Within HSE06, neutral P on the vanadium site (site 2 of 2) in FO4PV [P-1] (28-atom cell) (remark: doubtful) is found to have a calculated widest gap near the Fermi level of 1.524 eV.
A neutral Cd monovacancy (next to 3 S and 1 Se) in ordered CdS0.4Se0.4Te0.2 [P1] (30-atom cell) was studied in optB88-vdW, where its calculated widest gap near the Fermi level equals 0.734 eV and its calculated gap between filled and empty levels equals 0.000 eV.
ordered Ga0.4Al0.6P0.6Sb0.4 [Imm2] was studied in SCAN0, where its calculated widest gap near the Fermi level equals 2.273 eV and its calculated gap between filled and empty levels equals 2.273 eV.
Na incorporated on the Hf sublattice in hafnon (hafnium(IV) silicate) (16.7% Na) was studied in r2SCAN, where its calculated widest gap near the Fermi level equals 4.634 eV and its calculated gap between filled and empty levels equals 0.000 eV. As measured, undoped HfSiO4 (amorphous) has a band gap of 6.0 eV.
Within HSE06, P substituting for S (site 1 of 2) in Cu2CdGeS3Te [Cm] (1 in 12) is found to have a calculated widest gap near the Fermi level of 0.881 eV and a calculated gap between filled and empty levels of 0.000 eV.
Within LDA, a neutral H monovacancy (site 2 of 2) in Br3ClH2Sc2 [P3m1] (32-atom cell) (remark: doubtful: the moment doesn't fit the electron count, so bands are partly filled on this k-mesh) is found to have a calculated widest gap near the Fermi level of 1.891 eV and a calculated gap between filled and empty levels of 0.000 eV.
Ir incorporated on the Sr sublattice (10-fold site) in palmierite-type strontium orthovanadate (1 in 6) was studied in DSH, where its calculated widest gap near the Fermi level equals 4.030 eV, its calculated gap between filled and empty levels equals 4.030 eV and its net spin moment of the cell equals 3 μB. Experiment gives undoped Sr3V2O8 (R-3m) an optical gap of 3.75 eV (powder, diffuse reflectance edge).
Within HSE06, I incorporated on the Se sublattice (next to 3 Cr and 1 Cu) in AlCr4CuSe8 [F-43m] (6.25% I) is found to have a calculated widest gap near the Fermi level of 0.683 eV, a calculated gap between filled and empty levels of 0.000 eV, a net spin moment of the cell of 25 μB and a largest spin moment on one atom of 3.400 μB.
ordered Sn0.125Ge0.75Si0.125 [Cm] was studied in B1WC (remark: doubtful), where its calculated widest gap near the Fermi level equals 0.211 eV and its calculated gap between filled and empty levels equals 0.211 eV.
Sb incorporated on the Bi sublattice in BiNaO6Zr2 [R3] (1 in 4) was studied in DD-PBE0, where its calculated widest gap near the Fermi level equals 4.844 eV and its calculated gap between filled and empty levels equals 4.844 eV.
Within r2SCANh, Cd incorporated on the Zn sublattice (site 1 of 3) in 6H-zinc(II) sulfide [P6_3mc] (1 in 24) is found to have a calculated widest gap near the Fermi level of 3.304 eV and a calculated gap between filled and empty levels of 3.304 eV. Measurements on undoped ZnS (6H, P63mc) find a band gap of 3.84 eV.
C substituting for Si in MgSiO3 post-perovskite [Cmcm] (1 in 6) was studied in rMGGAC, where its calculated widest gap near the Fermi level equals 4.982 eV and its calculated gap between filled and empty levels equals 4.982 eV. In the lab, undoped MgSiO3 (enstatite, Pbca) shows a band gap of 8.8 eV (300 K, normal-incidence specular reflectance).
Within r2SCAN-L, a neutral O monovacancy (site 2 of 2) in ordered Mg0.25Zn0.75O [Cmcm] (32-atom cell) is found to have a calculated widest gap near the Fermi level of 2.220 eV and a calculated gap between filled and empty levels of 2.220 eV. In experiments on Mg0.25Zn0.75O (alloy, P63mc), the band gap is 3.83 eV (film, optical absorption).
A neutral I monovacancy in Ag2FH2IO [P2_1] (28-atom cell) was studied in HSE06 (remark: doubtful), where its calculated widest gap near the Fermi level equals 1.239 eV.
A neutral Se vacancy (site 3 of 6) in HgZn5Se6 [P1] (24-atom cell) was studied in RS-DDH+SOC, where its calculated widest gap near the Fermi level equals 1.633 eV and its calculated gap between filled and empty levels equals 1.633 eV.
Within HSE06, Al incorporated on the Zn sublattice (site 2 of 4) in HgMgTe6Zn4 [P3m1] (6.25% Al) is found to have a calculated widest gap near the Fermi level of 1.172 eV and a calculated gap between filled and empty levels of 0.000 eV.
Ga incorporated on the Si sublattice in C2HfSi [P-4m2] (1 in 8) was studied in HSE06, where its calculated widest gap near the Fermi level equals 0.582 eV and its calculated gap between filled and empty levels equals 0.000 eV.
As incorporated on the Te sublattice (site 2 of 3) in a sheet of dibismuth tritelluride (1 in 18) was studied in LDA, where its calculated widest gap near the Fermi level equals 0.985 eV and its calculated gap between filled and empty levels equals 0.000 eV.
Within AM05, Br incorporated on the Cl sublattice in ClF2K [R-3m] (1 in 8) is found to have a calculated widest gap near the Fermi level of 2.933 eV and a calculated gap between filled and empty levels of 2.933 eV.
Within HSE06, P substituting for Te in Cd2HgS2Te [I-4m2] (1 in 5) is found to have a calculated widest gap near the Fermi level of 0.496 eV and a largest spin moment on one atom of 0.146 μB.
BrHIY [P6_3mc] was studied in HSE06+D3(BJ), where its calculated widest gap near the Fermi level equals 4.020 eV and its calculated gap between filled and empty levels equals 4.020 eV.
Within WC, CdF6Ni [R-3] is found to have a calculated widest gap near the Fermi level of 1.453 eV and a calculated gap between filled and empty levels of 1.453 eV.
Within LDA (VWN), CuH2K [I-42d] is found to have a calculated widest gap near the Fermi level of 2.201 eV and a calculated gap between filled and empty levels of 2.201 eV.
A neutral native Sb interstitial in Cl6InSb [P312] (24-atom cell) was studied in HSE06+D3(BJ) (remark: doubtful: a missing or small moment may come from starting with too little spin, or none), where its calculated widest gap near the Fermi level equals 1.795 eV, its calculated gap between filled and empty levels equals 0.000 eV, its net spin moment of the cell equals 0.000 μB and its largest spin moment on one atom equals 0.000 μB.
A two-dimensional structure of CaO6S2 was studied in r2SCAN, where its calculated widest gap near the Fermi level equals 6.543 eV and its calculated gap between filled and empty levels equals 6.543 eV.
Cd incorporated on the Ag sublattice in AgCsS3Te [P2_1/c] (1 in 4) was studied in PBEsol (remark: doubtful), where its calculated widest gap near the Fermi level equals 0.880 eV. In experiments on undoped AgCsS3Te (β-KAgTeS3 type), the band gap is 2.4 eV.
Br incorporated on the S sublattice in zinc-blende beryllium monosulfide [F-43m] (12.5% Br) was studied in r2SCAN+rVV10, where its calculated widest gap near the Fermi level equals 2.307 eV and its calculated gap between filled and empty levels equals 0.000 eV. In the lab, undoped BeS (F-43m) shows a band gap of 5.5 eV.
Within HSE06, Pt incorporated on the Ag sublattice (site 3 of 3) in Ag3P11 [Cm] (1 in 6) is found to have a calculated widest gap near the Fermi level of 1.046 eV and a calculated gap between filled and empty levels of 0.000 eV.
Ag2CuVTe4 [P-42m] was studied in HISS, where its calculated widest gap near the Fermi level equals 1.389 eV and its calculated gap between filled and empty levels equals 1.389 eV.
A neutral O interstitial in CaTiO3 [R-3] (40-atom cell) was studied in HSE06, where its calculated widest gap near the Fermi level equals 5.052 eV and its calculated gap between filled and empty levels equals 5.052 eV. Experiment gives undoped CaTiO3 (orthorhombic perovskite, Pnma) a band gap of 3.5 eV.
Ce incorporated on the Y sublattice (site 3 of 4) in Ba3O9Y4 [R3] (1 in 8) was studied in PBEsol, where its calculated widest gap near the Fermi level equals 2.740 eV and its calculated gap between filled and empty levels equals 0.148 eV. As measured, undoped Ba3O9Y4 (R3) has a band gap of 5.59 eV (powder, diffuse reflectance).
Within LDA+U, a neutral Zr interstitial in NaCuZr2F11 [P-1] (30-atom cell) is found to have a calculated widest gap near the Fermi level of 1.661 eV and a calculated gap between filled and empty levels of 1.661 eV.